Simulation summary

NbNi3 in Pmmn; r2SCAN meta-GGA; volume: 12.0 Å³/atom; vs observed: volume 12.44 Å³/atom (diffraction)
behierite (tantalum borate); r2SCAN meta-GGA; volume: 8.8 Å³/atom; vs observed: volume 8.82 Å³/atom (diffraction)
trigonal yttrium oxide sulfide; HSE06 hybrid DFT; volume: 16.3 Å³/atom
Li4NiSb2O8 in P21/c; r²SCAN+U; volume: 12.8 Å³/atom
VRu4Ga3 in I4/mmm; r2SCAN meta-GGA; volume: 13.4 Å³/atom
potassium tellurite in P3̄; r2SCAN meta-GGA; volume: 20.1 Å³/atom; vs observed: volume 20.11 Å³/atom (diffraction)
GdCo₂Ge₂ in I4/mmm; r2SCAN meta-GGA; volume: 15.7 Å³/atom
LuInO₃ in P6₃cm; HSE06 hybrid DFT; volume: 13.6 Å³/atom